DFT results

According to PET-MAD-S 1.6 (machine-learned potential), thorium monoselenide (space group Pm-3m) has a volume of 24 Å³/atom. When ThSe (Fm-3m) is measured, the volume is 25.19 Å³/atom (diffraction).
According to DFT-PBEsol, CaCuAs (space group I4_1md) has a volume of 20 Å³/atom.